DFT results

Experiment gives Pb3O4 (P42/mbc) a volume of 18.20 Å³/atom (293 K, diffraction). According to r2SCAN, red lead (Pb<sub>3</sub>O<sub>4</sub>) has an average volume per atom of 18.8 Å^3/atom.